Pt4AuCu (space group P4/mmm), (110) surface, 9.8 Å film by DFT (PBEsol) → N(E) within ~0.2 eV of E_F 1.276 states/eV per atom
Ca2Pt3ZnSi4 (space group P-4m2) by hybrid DFT (HSE06) → N(E) within ~0.4 eV of E_F 0.311 states/eV per atom
BaPtAl2 (space group Cmcm) by DFT (r2SCAN) → average volume per atom 24.5 Å3/atom
Ba4SrO5 (space group I4/m), As_{O} (next to 4 Ba and 2 Sr), 1 in 20 by hybrid DFT (HSE06) → computed widest band gap in the vicinity of the Fermi level 1.469 eV, computed occupied-unoccupied gap 0.911 eV, total spin magnetic moment of the cell 1 μB, largest single-site spin moment (m_max) 0.352 μB
ZrS2 (space group R-3m), two-dimensional structure, 3 layers by r2SCAN+D3(BJ) → ionization energy 6.76 eV [measured: ZrS2 (P-3m1): ionisation energy 6.9 eV (single crystal, (001) face, photoemission threshold)]
Cr3GaHfSe8 (space group R3m) by DFT (PBEsol) (remark: doubtful: the moment doesn't fit the electron count, so bands are partly filled on this k-mesh) → N(E) within ~0.4 eV of E_F 0.267 states/eV per atom, spin polarization P close to the Fermi level 80.13 %, largest single-site spin moment (m_max) 2.801 μB
SrPb4Se4S (space group Immm) by DFT-LDA (remark: doubtful: it includes the strain energy of another functional's geometry) → excess enthalpy over a mechanical mixture of Immm SrPb4Se5 and Immm SrPb4S5 1.922 meV atom⁻¹
AcFBrI, Cl_{F} in a sheet, 1 in 9 by r2SCAN+rVV10 (remark: doubtful: it includes the strain energy of another functional's geometry) → substitution energy E_sub 3.23 eV
Mo3CoNi2Si3(100) surface (space group Imm2), 5.5 Å film by DFT (r2SCAN) → surface energy 2.05 J/m²
LiZnPO4(100) surface (space group I-4), 11.8 Å film by hybrid DFT (HSE06) → surface energy 0.65 J/m²
InAl4P3Sb2(11-20) surface (space group R3m), 6.2 Å film by SOGGA → ionization energy 5.11 eV
AuAg2 (space group I4/mmm), Cu_{Ag}, 1 in 18 by r2SCAN+SOC → N(E) within ~0.4 eV of E_F 0.265 states/eV per atom